Computed values

Q: What does r2SCAN give for ZrIr intermetallic [Cmcm]?
A: The formation energy is -0.97 eV/atom.

Q: What does HSE06 give for rhombohedral β-CuSCN?
A: The calculated least direct gap is 3.77 eV.
When CuSCN (rhombohedral beta-CuSCN, R3m) is measured, the smallest direct gap is 3.84 eV (film, UV-vis absorption).